Computed values

At the PBE0@PBE level, InGa3PAs3 (#6) (-0.75% [010] uniaxial strain) shows a calculated smallest direct gap of 1.613 eV.
At the MEAM (force field) level, MnCo4Ni3 (P-4m2) (-0.8% biaxial strain in the (100) plane) shows a volume of 11.1 Å³/atom.
At the DFT (PBE) level, cubic perovskite SrNbO3 (#221) shows a lattice constant a of 4.062 Å, a density of 5.663 g/cm³, a mean distance to the nearest neighbour of 2.199 Å, a shortest distance from Sr to its first shell of neighbours of 2.872 Å and a longest distance from Sr to its first shell of neighbours of 2.872 Å. Experiment gives SrNbO3 (Pm-3m) a = 4.02 Å (cubic perovskite).
According to DFT (PBEsol), CdHgSnS4 (#82) has a calculated band gap of 0.90 eV.
According to DFT (PBE), CoCuAl2 (#67) (biaxial ε∥ = -1.5%, (001) plane) (remark: doubtful) has a mean in-plane stress, positive in tension of -5.552 GPa.
At the PET-OMat-S (machine-learned potential) level, wurtzite InAs (P63mc) shows a bulk modulus of 47 GPa. In the lab, InAs (F-43m) shows a bulk modulus of 61 GPa.
At the DFT (PBE) level, TiSnSe4 (#164) (remark: doubtful: it includes the strain energy of another functional's geometry) shows an energy of formation of -0.67 eV/atom.
According to DFT (r2SCAN), Co4Hf4Ge7 (#139) (remark: doubtful: the average over energy may be far from the value at the Fermi level itself, and can even change the other way) has a density of states within about 0.4 eV of the Fermi level of 0.514 states/eV per atom.
At the PET-OMAD-S (machine-learned potential) level, Rb4Au7Sn2 (#166) (biaxial ε∥ = +1.5%, (11-20) plane) shows an energy relative to the unstrained cell of 2.004 meV/atom and a mean in-plane stress, positive in tension of 0.735 GPa.
At the DFT-LDA level, LaYSc2O6 (#121) shows a mean electron mass of 0.99 m_e.
According to DFT-LDA, Cu7GeO8 (#8) has a density of states within about 0.4 eV of the Fermi level of 0.566 states/eV per atom.
At the DFT (PBE) level, Ni2InSb (#51) (+1% [001] uniaxial strain) shows a lattice constant a of 5.098 Å, a lattice constant b of 3.987 Å, a lattice constant c of 6.956 Å, a density of 8.315 g/cm³, a mean distance to the nearest neighbour of 2.586 Å and a shortest distance from Ni to its first shell of neighbours of 2.549 Å.